Calculated properties

| compound | symmetry | system | functional | volume per atom [Å³/atom] | measured |
|---|---|---|---|---|---|
| body-centered cubic V | - | - | rev-vdW-DF2 | 13.2 | volume = 13.88 Å³/atom (diffraction) |
| Te | Pm-3m | at 1.5 GPa | PBEsol | 30.6 | Te (P3221) at ambient pressure: volume = 33.77 Å³/atom (diffraction) |